First-principles data

| crystal | symmetry | functional | calculated band gap [eV] | expt. |
|---|---|---|---|---|
| Cu2Ga2SeS3 | C2 | DD-r2SCANH with spin-orbit coupling | 1.96 | CuGaS1.5Se0.5 (alloy, I-42d): optical gap 2.14 eV (absorption) |
| wurtzite ZnO | - | HSEsol | 2.47 | band gap 3.4 eV |